DFT results

V2CrSi6 [C222], +1% biaxial strain in the (100) plane; GGA-PBEsol; volume 12.4 Å³/atom
Al3B3N4As2 [P3m1]; PET-OMat-S (machine-learned potential) (remark: doubtful: it includes the strain energy of another functional's geometry); formation energy -0.45 eV/atom
Fe5Pt4Ni [P4/mmm, No. 123], uniaxial strain ε = +1.5% along [001]; GGA-PBEsol; volume 13.0 Å³/atom
Cu2Sb-type MnAlGe; HSE06 (remark: doubtful); volume 16.5 Å³/atom; vs measured: volume 15.15 Å³/atom (diffraction)
LaMgPO [R-3m, No. 166]; mBEEF; calculated band gap 2.48 eV
TiHf2NbO8 [Cm], +1.2% uniaxial strain along [001]; SevenNet-l3i5 (machine-learned potential); volume 13.5 Å³/atom
Ru8Ge [I4/mmm, No. 139]; AM05 (remark: doubtful: it includes the strain energy of another functional's geometry); formation energy 0.05 eV/atom
UBC [Cmcm, No. 63]; GGA-PBEsol (remark: without LO-TO splitting); highest zone-center phonon frequency 960 cm-1